PdNbSi [Imma, orthorhombic]
functional: MACE-MPA-0 (machine-learned potential)
mean atomic volume: 15 Å^3/atom

VNbN [P4/nmm, tetragonal]
functional: r²SCAN+rVV10
mean atomic volume: 12 Å^3/atom

CoMoSi [F-43m, cubic]
functional: PET-OMat-S (machine-learned potential)
mean atomic volume: 14 Å^3/atom

beta-SrSi2
functional: PET-MAD-S 1.6 (machine-learned potential)
mean atomic volume: 23 Å^3/atom
observed: volume 22.63 Å³/atom (diffraction)